Calculated properties

Crystal; Space group; Case; Theory; Remark; Result; experiment
tetragonal NiLa2SiO6; #123; -; DFT-r2SCAN; not the ground state; net magnetization 0.2 Bohr magnetons per atom; -
triclinic TiSi2GeO8; #2; -; DFT-PBEsol; -; mean atomic volume 9 Å^3/atom; -
cubic Ga4ZnMgO8; #216; -; MACE-MPA-0 (machine-learned potential); without LO-TO splitting; highest-frequency Γ mode without LO–TO splitting 651 1/cm; -
trigonal Pb2SSe; #156; -; PET-OMAD-S (machine-learned potential); -; lowest optical phonon frequency at Γ (imaginary shown as negative) 19.90 1/cm; -
Ge3Si3N8; R3; -; DFT-PBE; -; mean atomic volume 11 Å^3/atom; -
orthorhombic ZrGeTe4; #36; -; DFT-PBE; -; mean atomic volume 32 Å^3/atom; volume = 29.04 Å³/atom (150 K, diffraction)
Si-II; -; -1% biaxial strain in the (001) plane; DFT-PBEsol; -; mean atomic volume 15 Å^3/atom; unstrained Si (Fd-3m): volume = 20.02 Å³/atom (diffraction)
beta-Si3N4; -; -; WC; -; electron effective mass m* 0.49 mₑ; Si3N4 (amorphous): electron mass = 0.5 m_e (film, approximate value)